DFT results

rhombohedral KLiLu₂O₄ (space group R3m) / DFT-HSE06 / computed lowest direct bandgap 4.93 eV / density 6.81 g/cm3 / energy above the lowest-energy combination of other phases 42 meV per atom
Ba4Ni3O9 (space group P321) / r2SCAN+U / computed lowest direct bandgap 1.74 eV
CsY2Ag3Te5 (space group Cmcm) / DFT-HSE06 / computed lowest direct bandgap 1.85 eV / computed E_gap with SO coupling 1.54 eV
cubic Cs₄HgGa₁₂Sb₆P₄ (space group I-43m) / DFT-HSE06 / computed lowest direct bandgap 1.43 eV
rhombohedral GaSiS (space group R-3m) / DFT-HSE06 / computed lowest direct bandgap 1.87 eV
trigonal Cu₆Ge₂HI₆Br (space group P3m1) / HSE06+D3 / computed lowest direct bandgap 0.99 eV / computed E_gap with SO coupling 0.72 eV / density 5.78 g/cm3 / energy above the lowest-energy combination of other phases 57 meV per atom
SrAg2SiSe4 (space group I222) / DFT-r2SCAN / computed lowest direct bandgap 0.96 eV
trigonal KGa₅SnP₆ (space group P3m1) / DFT-HSE06 / computed lowest direct bandgap 1.34 eV / density 3.96 g/cm3 / energy above the lowest-energy combination of other phases 23 meV per atom
TeO2 (space group P-421m) / HSE06+D3 / computed lowest direct bandgap 4.91 eV / density 5.32 g/cm3 / energy above the lowest-energy combination of other phases 25 meV per atom; vs experimental value: TeO2 (P41212): density 5.9 g/cm³; TeO2 (alpha-TeO2 (paratellurite), P41212): smallest direct gap 3.79 eV (powder, diffuse reflectance spectroscopy)
monoclinic La₄Y₂O₉ (space group C2/m) / DFT-r2SCAN / computed lowest direct bandgap 4.11 eV
K2ZnAlAs2Cl (space group I-4m2) / r2SCANh / computed lowest direct bandgap 1.77 eV / density 3.35 g/cm3 / energy above the lowest-energy combination of other phases 35 meV per atom
monoclinic PbSiF₆ (lead hexafluorosilicate) (space group P2/c) / DFT-HSE06 / computed lowest direct bandgap 7.76 eV / computed E_gap with SO coupling 6.89 eV
tetragonal AgCd₂AsI₂ (space group I-4m2) / DFT-HSE06 / computed lowest direct bandgap 1.67 eV / computed E_gap with SO coupling 1.54 eV
Na6(XeO6)(O2) (space group R-3) / DFT-HSE06 / computed lowest direct bandgap 0.95 eV
monoclinic PbV₂O₆ (lead metavanadate) (space group C2/m) / r2SCANh / computed lowest direct bandgap 3.05 eV / density 4.91 g/cm3 / energy above the lowest-energy combination of other phases 15 meV per atom; vs experimental value: PbV2O6 (Pnma): density 5.88 g/cm³; PbV2O6 (Pnma): band gap 2.6 eV
tetragonal Zr₂TiGeO₈ (space group I-4) / DFT-HSE06 / computed lowest direct bandgap 5.19 eV